{"formula": "Ba2MnNbO6", "sg": "Fm-3m, #225", "case": "(111)-layered antiferromagnetic order", "xc": "r2SCAN meta-GGA", "magnetization M [μ_B/atom]": 0.00}
{"formula": "Ba2BiTaO6", "sg": "C2/m", "xc": "GGA-PBEsol", "shortest interatomic distance involving Bi [Å]": 2.337}
{"formula": "Y2Pt4ZnGa3", "sg": "P-4m2, #115", "xc": "DFT-LDA", "remark": "doubtful: it includes the strain energy of another functional's geometry", "enthalpy of formation [eV/atom]": -0.91}
{"formula": "BaHfSe3", "sg": "Amm2", "xc": "WC", "remark": "doubtful: the gap is so narrow that the bands may be inverted", "electron effective mass m* [m0]": 0.19}
{"formula": "C26H18Se2", "sg": "P-1, #2", "xc": "r²SCAN+rVV10", "calculated lowest direct band-gap energy E_dir [eV]": 2.111}
{"formula": "Sr2FeTaO6", "sg": "Fm-3m, #225", "xc": "SCAN", "cell volume per atom [Å³/atom]": 12.5, "experimental value": "Sr2FeTaO6 (P21/c): volume 12.57 Å³/atom (diffraction)"}
{"formula": "ZrTe5 (zirconium pentatelluride)", "sg": "Cmcm, #63", "xc": "DFT-LDA", "remark": "doubtful: it includes the strain energy of another functional's geometry", "enthalpy of formation [eV/atom]": -0.48}
{"formula": "FeHf2Si2", "sg": "P4/mbm, #127", "xc": "r2SCAN meta-GGA", "cell volume per atom [Å³/atom]": 15.4}